Simulation summary

| formula | space group | theory | remark | E_f [eV per atom] | expt. |
|---|---|---|---|---|---|
| CaLiYIn | F-43m | DFT (PBEsol) | - | -0.31 | - |
| BaSr2O3 | P-3m1 | DFT (PBEsol) | - | -2.75 | - |
| Co3NiF4Br4 | Cm | rVV10 | - | -1.17 | - |
| IrAu3 | I4/mmm | SOGGA | - | 0.36 | - |
| TaNi5 | P-62m | PET-OMat-S (machine-learned potential) | - | -0.21 | - |
| CaYAgZn | F-43m | PET-MAD-S 1.6 (machine-learned potential) | - | -0.32 | - |
| SnGe2As3 | Cm | MS1 | doubtful: it includes the strain energy of another functional's geometry | -0.03 | - |
| LiH2N | P-421m | RPA@r²SCAN | - | -0.48 | LiH2N (I-4): formation enthalpy -179.5 kJ/mol (powder, 298.15 K, National Bureau of Standards selected thermochemical value) |
| Ca3NbVO8 | Cm | DFT (PBEsol) | - | -2.90 | - |
| ZnY2F8 | C2/m | SevenNet-0 (machine-learned potential) | - | -3.56 | - |
| PdAuSn | I4mm | r2SCAN meta-GGA | - | -0.26 | - |
| CaLaRuCu | Amm2 | AM05 | - | -0.03 | - |
| BeCdSe2 | Cm | DFT (PBEsol) | - | -0.64 | - |
| Hf3Sn | Pm-3m | HSE06 hybrid DFT | - | -0.25 | - |
| BaPdIn | P-6m2 | DFT-LDA | - | -0.57 | - |
| La2Au4Zn2GaSn | C222 | MACE-MPA-0 (machine-learned potential) | - | -0.61 | - |
| In2AuAg | Fm-3m | PET-OMAD-S (machine-learned potential) | - | -0.03 | - |
| ZrNbAl4 | P6/mmm | SevenNet-0 (machine-learned potential) | - | -0.37 | - |
| Mo7Ir | I4/mmm | DFT (PBEsol) | - | 0.05 | - |
| Ba2AgAu4As3 | P-4m2 | PET-OMAD-S (machine-learned potential) | - | -0.49 | - |
| ZnAl2O4 spinel | Fd-3m | SevenNet-0 (machine-learned potential) | - | -2.66 | formation enthalpy -2071 kJ/mol (298 K) |
| BaTaNbF6 | P312 | DFT-LDA | - | -2.97 | - |
| NaInSeTe | R3m | SG4 | - | -0.53 | - |
| Er2CuAu | Fm-3m | DFT (PBEsol) | - | -0.58 | - |
| Sr2AuO4 | I4/mmm | MACE-MPA-0 (machine-learned potential) | - | -1.75 | - |
| HfMoGe2 | R-3m | BEEF-vdW | - | -0.02 | - |
| BaSr2Ga3Sn3H3 | R3 | MACE-MPA-0 (machine-learned potential) | - | -0.51 | - |
| Ba3CaZn4Ge4 | C2/m | HSE06 hybrid DFT | - | -0.54 | - |
| RbBiO2 | C2/c | SevenNet-0 (machine-learned potential) | - | -1.39 | - |
| CaMn2As2 | P-3m1 | DFT-LDA | not the ground state | -0.46 | - |
| Zr3Pt2PdZn3 | P-62m | DFT-LDA | doubtful: it includes the strain energy of another functional's geometry | -0.77 | - |
| ZnHfAs2 | R-3m | r2SCAN meta-GGA | - | -0.51 | - |